DFT results

r²SCAN+rVV10 predicts that RbKPt (space group Pnma) has a net magnetic moment of 0.00 μB/atom. r²SCAN+rVV10 gives MgGa$_{2}$Se$_{2}$S$_{2}$ (space group #166) a volume of 22.5 Å³/atom. r²SCAN gives Tl$_{2}$Pd$_{3}$PtSe$_{6}$ (space group #166) a computed least direct gap of 0.93 eV. r²SCAN predicts that Zr$_{4}$O$_{5}$N$_{2}$ (space group #42) has a formation energy of -3.10 eV/atom. r²SCAN+rVV10 predicts that Sr$_{3}$Ag$_{8}$TiNb$_{3}$O$_{13}$ (space group #5) (wavelength: 633, thickness: 10) has a least plasma energy over polarisations of 0.01 eV, a ratio of the second-greatest to the greatest of the three principal plasma energies of 1, a width of the clear window above the lowest plasmon of 0.95 eV, a reflectance at 633 nm of 51 %, a plasmonic quality −ε1/ε2 at 633 nm of 0.00 and a lightness L* of 62. r²SCAN gives Ca2GaAlO5 (space group Ima2) a shear modulus of 76 GPa and a Young's modulus of 196 GPa. r²SCAN gives CsAuGe2Cl6 (space group Pa-3) a shear modulus of 4 GPa and a Young's modulus of 11 GPa. r²SCAN predicts that V$_{2}$CCl$_{2}$ (space group #164) has a width of the hyperbolic range of photon energy of 0.00 eV, a chroma C* of 7, a lightness L* of 64, a redness a* of 7, a yellowness b* of 1 and a share of sunlight that a flat surface absorbs of 63 %. r²SCAN+rVV10 gives Sr$_{3}$BiN (space group #194) a bulk modulus of 42 GPa. r²SCAN+U predicts that FeB$_{2}$O$_{4}$ (space group #122) has a volume of 9.4 Å³/atom. r²SCAN predicts that YMg$_{3}$Rh (space group #11) has a net magnetic moment of 0.00 μB/atom. HSE predicts that BaC2O5 (space group Cm) has a computed least direct gap of 7.13 eV, a computed band gap with spin-orbit coupling of 7.10 eV, a density of 3.45 g/cm³ and an energy above competing phases of 45 meV/atom. HSE gives beryllium diphosphide (space group #15) a formation energy of -0.41 eV/atom. In experiments on SiC (P63mc), the band gap is 3.28 eV (4H, p-type). GW (G0W0 from r²SCAN) predicts that 4H-silicon carbide has a computed band gap of 3.48 eV. r²SCAN+rVV10 predicts that SrPb$_{4}$Se$_{5}$ (space group #123) has a density of 7.45 g/cm³, an energy above competing phases of 2 meV/atom and a cohesive energy of 3.80 eV/atom. Experiment gives MnAl2O4 (Fd-3m) a bulk modulus of 200 GPa (single crystal, Brillouin scattering). r²SCAN+U predicts that manganese aluminum oxide (space group #91) has a bulk modulus of 210 GPa. self-consistent phonons (a learned potential corrected by r²SCAN, on DFT's structure as the potential relaxed it when warm) gives BiSn4PTe4 (space group R3m) an anharmonicity σ at 300 K by SCPH in a potential corrected to r2SCAN of 0.38. r²SCAN gives Nb$_{4}$Tc$_{4}$H (space group #123) a shear modulus of 113 GPa and a Young's modulus of 294 GPa. perturbation theory (r²SCAN) predicts that GeAsTe (space group #52) (temperature: 900, bands: hse06, carriers: electrons, doping: 19) has an electronic permittivity, as AMSET was given it of 8.9. r²SCAN gives the (010) face of yttrium molybdate (space group #15) an ionization energy of 8.08 eV. r²SCAN+rVV10 gives HgCd$_{2}$ (space group #194) a formation energy of 0.03 eV/atom. derived from AMSET without the carriers' screening of phonons (r²SCAN's bands fitted to HSE06's, with spin-orbit coupling), and from the phonons' Boltzmann equation (r²SCAN) predicts that shandite-type Co$_{3}$InSnS$_{2}$ has a peak figure of merit with electrons at 300 K for the calculated lattice of 0.22. r²SCAN predicts that GdW$_{2}$O$_{6}$N (space group #205) (remark: without LO-TO splitting) has a highest zone-center phonon frequency of 1160 cm-1. r²SCAN predicts that CaSiAs$_{2}$ (space group #33) has a formation energy of -0.70 eV/atom. r²SCAN predicts that La$_{2}$NiIr$_{3}$ (space group #166) has a bulk modulus of 167 GPa. r²SCAN gives Ni2Te (space group P63/mmc) a root-mean-square Fermi velocity of 4.91 10⁵ m/s, a plasma frequency along a of 5.61 eV, a plasma frequency along b of 5.61 eV and a plasma frequency along c of 5.76 eV. r²SCAN predicts that ordered Mg$_{0.5}$Zn$_{0.5}$Cl$_{2}$ (space group #110) (temperature: 300) has a lattice thermal conductivity in its best direction at 300 K by the Boltzmann equation in r2SCAN of 0.40 W/(m K), a mean lattice thermal conductivity with one isotope of each element at 300 K by the Boltzmann equation in r2SCAN of 0.32 W/(m K), a share of the heat-carrying phonons' scattering that is by four-phonon collisions at 300 K by the Boltzmann equation in r2SCAN of 21.2 %, a free path beyond which half of the heat is carried at 300 K by the Boltzmann equation in r2SCAN of 6.5 nm, a lattice thermal conductivity along a at 300 K by the Boltzmann equation in r2SCAN of 0.28 W/(m K) and a lattice thermal conductivity along b at 300 K by the Boltzmann equation in r2SCAN of 0.28 W/(m K). r²SCAN gives Co$_{5}$Pt (space group #166) a largest atomic moment of 2.02 μB, a magnetisation of 1.62 T, a size of the spin polarisation at Fermi level of 65 % and a lead of parallel spins over the best other order of 78 meV per magnetic atom. GGA-PBEsol gives BaPt$_{2}$Au (space group #166) a volume of 24.8 Å³/atom. strained cells' levels (r²SCAN, without spin-orbit coupling) predicts that orthorhombic distrontium germanide has an electrons' deformation potential of 2.4 eV. strained cells' stresses (r²SCAN+rVV10) gives Zn$_{2}$GeTe$_{4}$ (space group #82) (temperature: 600, bands: hse06, carriers: electrons, doping: 19) a longitudinal modulus, as AMSET was given it of 69 GPa. Boltzmann equation in PET-MAD, on a structure that the potential relaxed and DFT didn't predicts that Mg2Zr2B2TeO12 (space group C2) (temperature: 300) has a share of the lattice thermal conductivity that is tunnelling between modes at 300 K by the Boltzmann equation in a learned potential of 4.42 %, a share of the heat-carrying phonons' scattering that is by four-phonon collisions at 300 K by the Boltzmann equation in a learned potential of 1.9 %, a free path beyond which half of the heat is carried at 300 K by the Boltzmann equation in a learned potential of 43.9 nm, a lattice thermal conductivity along a at 300 K by the Boltzmann equation in a learned potential of 7.85 W/(m K), a lattice thermal conductivity along b at 300 K by the Boltzmann equation in a learned potential of 7.02 W/(m K) and a lattice thermal conductivity along c at 300 K by the Boltzmann equation in a learned potential of 7.42 W/(m K).